With PBEsol ΔSCF, scaled to measurement, we obtain for orthorhombic perovskite CsCaI3 an est. first 4f-to-5d transition energy of Ce(III) in absorption of 3.39 eV.
With r2SCAN+rVV10, we obtain for monoclinic BaIr2Ge2 [#14] a ρ of 10.22 g/cm³, an energy relative to competing phases of 7 meV per atom, a cohesive energy of 5.79 eV atom⁻¹ and a density of states at the Fermi energy of 0.33 per eV per atom.